Calculated properties

Within DFT-r2SCAN, the Ni4CuSn (100) surface (C2/m, monoclinic) (d_slab = 11.5 Å) is found to have a work function of 4.4 eV.
Within r²SCAN+D3(BJ), neutral V_Ti in Ti2Pd5 (P-1, triclinic) (28-atom supercell) is found to have a D(E) averaged from about 0.4 eV below to about 0.4 eV above E_F of 0.678 states/eV per atom.
the NbRh8 (110) surface (I4/mmm, tetragonal) (d_slab = 11.4 Å) was studied in DFT (LDA) (remark: doubtful: it includes the strain energy of another functional's geometry), where its surface energy σ equals 2.8 J/m^2.
Within MGGAC, the (11-20) surface of CsGeSbBr6 (P312) (10.8 Å film) is found to have an E_vac − E_CBM of 3.8 eV.
When undoped GaAs0.25Sb0.75 (alloy, F-43m) is measured, the band gap is 0.68 eV (polycrystal, 300 K, optical). Al_Ga (site 2 of 6) in ordered GaAs0.25Sb0.75 (Cm, monoclinic) (3.12% Al-doped) was studied in DFT-HSE06, where its computed largest spacing between adjacent energy levels near the Fermi level equals 0.713 eV and its computed energy of the lowest unoccupied state relative to the highest occupied state equals 0.713 eV.
Within DFT-r2SCAN, Ag6CuPt7 (Amm2, orthorhombic) (remark: doubtful) is found to have a D(E) averaged from about 0.4 eV below to about 0.4 eV above E_F of 0.674 states/eV per atom.
ordered Hf0.5Ti3.5Mo3 (Pm, monoclinic) was studied in DFT-r2SCAN, where its mean atomic volume equals 16 Å^3/atom.
Within HISS, LiSrHTa2O7 (Ama2, orthorhombic) is found to have a computed largest spacing between adjacent energy levels near the Fermi level of 4.669 eV and a computed energy of the lowest unoccupied state relative to the highest occupied state of 4.669 eV.
Within PET-OMAD-S+D3(BJ) (machine-learned potential), ordered In0.8Ga0.2N (Imm2, orthorhombic) is found to have an elastic Debye temperature θ_D of 390.4 K.
K_Sr in scheelite-type SrMoO4 (I41/a, tetragonal) (1 of 8 replaced) was studied in DFT-PBEsol, where its energy of substitution equals 5.4 eV.
When Ti5Sb3 (Pnma) is measured, the volume is 19.00 Å³/atom (diffraction). Within DFT-PBEsol, Ti5Sb3 (I4/mcm, tetragonal) is found to have a mean atomic volume of 18 Å^3/atom.
Within SevenNet-0 (machine-learned potential), Ba2SrSb2 (P-3m1, trigonal) is found to have an elastic stiffness coefficient c44 of 9.53 GPa, a Voigt-Reuss-Hill Poisson ratio ν_VRH of 0.380, a longitudinal sound speed in the polycrystalline material of 2.625 km s⁻¹, a transverse sound velocity v_t of the polycrystalline aggregate of 1.154 km s⁻¹ and an elastic Debye temperature θ_D of 109.9 K.
Pt was studied in HSE12s, where its D(E) averaged from about 0.4 eV below to about 0.4 eV above E_F equals 1.234 states/eV per atom.
Ag2CrBr6 (R-3, rhombohedral) was studied in PBEsol+DMFT, where its largest screened d-shell local moment in the paramagnetic phase equals 3.221 Bohr magnetons and its max. instantaneous d moment equals 3.417 Bohr magnetons.
Lu3ScH4O4Se4 (Cm) was studied in AM05 (remark: doubtful: it includes the strain energy of another functional's geometry), where its formation enthalpy equals -1.9 eV per atom.
Ru4IrRhCo8 (Pm, monoclinic) was studied in DFT-PBEsol, where its D(E) averaged from about 0.4 eV below to about 0.4 eV above E_F equals 1.332 states/eV per atom, its spin polarisation near the Fermi level equals -21.65 %, its largest local magnetic moment (spin contribution) equals 1.600 Bohr magnetons and its energy relative to the composition-weighted average of Ru2IrCo4 and Ru2RhCo4 in their R3m forms equals -1.967 meV atom⁻¹.
Ba3Sr3Bi2SbCl3 (Cm, monoclinic) was studied in DFT-PBEsol (remark: doubtful), where its average high-frequency dielectric constant equals 7.742 and its orientationally averaged refractive index in the long-wavelength limit equals 2.782.
Within DFT-PBEsol, Mg_Bi in Sc4ZrNi2Bi (Fmmm, orthorhombic) (1 of 4 replaced) is found to have a D(E) averaged from about 0.4 eV below to about 0.4 eV above E_F of 1.160 states/eV per atom.
The (110) surface of LaYNiCu (F-43m) (9.8 Å film) was studied in DFT-r2SCAN, where its surface energy σ equals 0.8 J/m^2.
Within DFT-r2SCAN, La2Pt8NiPd (P-6m2) is found to have an incompressibility of 187 GPa.
IrNi5 (P-62m, hexagonal) was studied in DFT-r2SCAN, where its net magnetization equals 0.8 μB per atom.
Within DFT-PBEsol, CuGaGe3 (P3121, trigonal) is found to have a D(E) averaged from about 0.4 eV below to about 0.4 eV above E_F of 0.387 states/eV per atom.
Neutral V_Ga in famatinite-type In0.75Ga0.25As (relative to the pure elements, supercell of 32 atoms) was studied in DFT-r2SCAN, where its ΔE_f equals 3.7 eV.
Ga substituting for Pb in PbB4O7 (Pmn21) (1 in 4) was studied in DFT (LDA) (remark: doubtful: it includes the strain energy of another functional's geometry), where its energy of substitution equals 1.5 eV.
Within DFT (LDA), the MoAs (11-20) surface (P-6m2, hexagonal) (d_slab = 6.6 Å) is found to have a work function of 4.8 eV.
Within DFT-r2SCAN, Ti5Co6Zn (Immm, orthorhombic) is found to have a mean atomic volume of 13 Å^3/atom.
In5AlP2As4 (P3m1) was studied in MACE-MPA-0 (machine-learned potential), where its VRH shear modulus G equals 25.30 GPa, its Hill Young's modulus E_H equals 66.52 GPa, its elastic stiffness coefficient c11 equals 93.90 GPa, its elastic stiffness coefficient c12 equals 49.52 GPa, its elastic stiffness coefficient c13 equals 33.88 GPa and its elastic stiffness coefficient c33 equals 116.6 GPa.
the Cu4Al (10-10) surface (P-3m1, trigonal) (d_slab = 9.1 Å) was studied in MACE-MPA-0 (machine-learned potential), where its surface energy σ equals 1.0 J/m^2.
Cu10Sn3 (P63/m) was studied in DFT (LDA), where its formation enthalpy equals 0.0 eV per atom.
Within DFT-PBEsol, Hf substituting for Sc in Rb2YScSe4 (P2/m) (1 in 4) is found to have a computed largest spacing between adjacent energy levels near the Fermi level of 1.414 eV and a computed energy of the lowest unoccupied state relative to the highest occupied state of 0.000 eV.
Ti substituting for Zr in Zr2MoFe3 (R-3m) (1 in 12) was studied in N12, where its D(E) averaged from about 0.4 eV below to about 0.4 eV above E_F equals 1.130 states/eV per atom, its spin polarisation near the Fermi level equals -0.09 %, its net spin magnetization integrated over the cell equals 0.258 Bohr magnetons and its largest local magnetic moment (spin contribution) equals 1.574 Bohr magnetons.
Within DFT (LDA), Pd_Ni in YNi4Zn8 (C2/m, monoclinic) (1 of 8 replaced) (remark: doubtful: it includes the strain energy of another functional's geometry) is found to have an energy of substitution of -0.2 eV.